Calculated properties

Q: What does GW (G0W0@r2SCAN) give for MoF3 (No. 167) (remark: not the ground state)?
A: The computed band gap is 4.38 eV.

Task: estimate the GW (G0W0@r2SCAN) result for SnSi3 (P3m1) (-1% uniaxial strain along [0001]).
Answer: computed band gap 0.54 eV

Q: What does LDA give for ScMo5 (Cmmm)?
A: The computed band gap is 0.00 eV.

Task: estimate the LAK result for TaMo2 (P4/nmm).
Answer: computed band gap 0.00 eV

Task: estimate the r2SCAN result for BaSe3 (P-421m) (+3.6% uniaxial strain along [100]).
Answer: computed band gap 1.15 eV
Experiment gives unstrained BaSe3 (P-421m) a band gap of 1.6 eV (powder, optical absorption edge).

Q: What does PBEsol give for AlPd2LaMg (No. 119)?
A: The computed band gap is 0.00 eV.

Task: estimate the HSE06 result for HfTiSn (I4mm).
Answer: computed band gap 0.00 eV

Q: What does HLE17 give for PdSrF6 (No. 225) (fixed CaPdF6 cell)?
A: The computed band gap is 2.70 eV.

Q: What does AM05 give for WMo3N4 (No. 187) (uniaxial strain ∥ [11-20]: -1.6%)?
A: The computed band gap is 0.00 eV.

Task: estimate the HSE06 result for Bi2CaS4 (No. 166).
Answer: computed band gap 1.86 eV

Task: estimate the HSE06 result for TaNbTiN3 (No. 8).
Answer: computed band gap 0.00 eV

Task: estimate the DD-r2SCANH result for ZnCN2 (No. 122) (uniaxial strain ∥ [110]: -0.5%).
Answer: computed band gap 6.09 eV
In the lab, unstrained ZnCN2 (I-42d) shows a band gap of 4.32 eV (indirect gap).

Task: estimate the r2SCANh result for Cd5S2Se3 (No. 160) (+0.5% equibiaxial strain in (0001)).
Answer: computed band gap 1.60 eV

Q: What does HSE06 give for AlZnAsS (No. 160) (+3% equibiaxial strain in (10-10))?
A: The computed band gap is 1.85 eV.

Q: What does r2SCAN give for Ni3Ti5 (No. 123) (fixed Ti5Ir3 cell)?
A: The computed band gap is 0.00 eV.

Q: What does GAM give for Ag2CdSnSe4 (I-42m) (+4.5% biaxial strain in the (110) plane)?
A: The computed band gap is 0.00 eV.

Q: What does HSE06 give for LiO (No. 12) (uniaxial strain ∥ [010]: -1.2%)?
A: The computed band gap is 4.86 eV.
In the lab, unstrained LiO (P63/mmc) shows an optical gap of 3.0 eV (powder, 295 K, UV/Vis diffuse reflectance).

Q: What does HISS give for Ga3Y6Mg2Si (No. 107)?
A: The computed band gap is 0.00 eV.

Task: estimate the vdW-DF-cx result for BBr3 (No. 176) (at 2 GPa).
Answer: computed band gap 3.06 eV

Q: What does HSE06 give for Cd6Te3S2Se (No. 8)?
A: The computed band gap is 1.46 eV.

Q: What does sX-LDA give for Zn2BeO3 (No. 36)?
A: The computed band gap is 4.06 eV.

Task: estimate the BLYP+SOC result for AuCrZr2 (No. 225) (fixed Zr2MoAu cell).
Answer: computed band gap 0.00 eV

Task: estimate the HSE06 result for CoTaSi (No. 216).
Answer: computed band gap 1.85 eV

Q: What does r2SCAN give for ZnCdO2 (No. 160)?
A: The computed band gap is 0.24 eV.

Task: estimate the PBEsol+D3(BJ) result for AsPO2F6 (No. 2) (at 2 GPa).
Answer: computed band gap 4.99 eV

Q: What does B3LYP give for CaRb2Cl2I2 (No. 139)?
A: The computed band gap is 5.53 eV.

Task: estimate the HSE06 result for RuFe2Mn (No. 139).
Answer: computed band gap 0.00 eV

Q: What does r2SCAN+SOC give for BiAcRb2S4 (No. 10) (at 6 GPa)?
A: The computed band gap is 1.90 eV.

Task: estimate the r2SCAN result for Cd2GeSiAs4 (I-4) (at 3 GPa).
Answer: computed band gap 0.85 eV

Task: estimate the HSE12s result for IrAuO2 (No. 194).
Answer: computed band gap 2.30 eV

Task: estimate the PBE0 result for NiSe6I2 (No. 2).
Answer: computed band gap 2.27 eV

Q: What does WC give for pyrite-type MgSe2 (Pa-3)?
A: The computed band gap is 1.60 eV.